First-principles data

According to r2SCAN+U, Li4Mn3Ti5O16 [Cm] (remark: the magnetic order is undecided) has a largest atomic moment of 4.04 μB, a magnetisation of 0.20 T and a lead of parallel spins over the best other order of -25 meV per magnetic atom.

According to r2SCAN+U, YWO4 [Cmmm] has a largest atomic moment of 0.44 μB, a magnetisation of 0.00 T and a lead of parallel spins over the best other order of -1 meV per magnetic atom.

At the r2SCAN level, Ce4N3F [Cmmm] (remark: the magnetic order is undecided) shows a largest atomic moment of 0.75 μB, a magnetisation of 0.03 T, a size of the spin polarisation at Fermi level of 18 % and a lead of parallel spins over the best other order of -21 meV per magnetic atom.

At the r2SCAN+U level, calcium-ferrite-type NaFeSnO4 shows a largest atomic moment of 4.00 μB, a magnetisation of 0.00 T and a lead of parallel spins over the best other order of -4 meV per magnetic atom.

At the r2SCAN level, Co3GaAl3 [R-3m] (remark: the magnetic order is undecided) shows a largest atomic moment of 0.68 μB, a magnetisation of 0.00 T, a size of the spin polarisation at Fermi level of 0.00 % and a lead of parallel spins over the best other order of -2 meV per magnetic atom.

According to r2SCAN+U, BiMg2FeO6 [R3] has a largest atomic moment of 3.96 μB, a magnetisation of 0.00 T and a lead of parallel spins over the best other order of -1 meV per magnetic atom.

According to r2SCAN, TiV3N4 [Pm-3m] has a largest atomic moment of 1.34 μB, a magnetisation of 0.00 T, a size of the spin polarisation at Fermi level of 0.00 % and a lead of parallel spins over the best other order of -181 meV per magnetic atom.

According to r2SCAN+U, double perovskite Sr2NiWO6 [I4/m] has a largest atomic moment of 1.71 μB, a magnetisation of 0.00 T and a lead of parallel spins over the best other order of -13 meV per magnetic atom. Experimentally, it has an ordered moment of 1.9 μB (for Ni, give or take 0.2, at 1.5 K, by neutron diffraction, on a powder).

According to r2SCAN+U, BaCr2(P2O7)2 [P-1] has a largest atomic moment of 2.42 μB, a magnetisation of 0.00 T and a lead of parallel spins over the best other order of -1 meV per magnetic atom.

According to r2SCAN+U, Ca2Ni(OH)6 [P2_1/c] has a largest atomic moment of 1.69 μB, a magnetisation of 0.00 T and a lead of parallel spins over the best other order of -1 meV per magnetic atom.

At the r2SCAN level, Fe5Ni3 [P4/mmm] shows a largest atomic moment of 2.95 μB, a magnetisation of 2.06 T, a size of the spin polarisation at Fermi level of 58 % and a lead of parallel spins over the best other order of 29 meV per magnetic atom. In experiments on Fe0.625Ni0.375 (alloy), the saturation moment per atom is 1.914 μB (2 K, mean moment, mainly fcc).

According to r2SCAN+rVV10, Sc7Si2Te2 [Imm2] (remark: the magnetic order is undecided) has a largest atomic moment of 0.38 μB, a magnetisation of 0.00 T, a size of the spin polarisation at Fermi level of 0.00 % and a lead of parallel spins over the best other order of -1 meV per magnetic atom.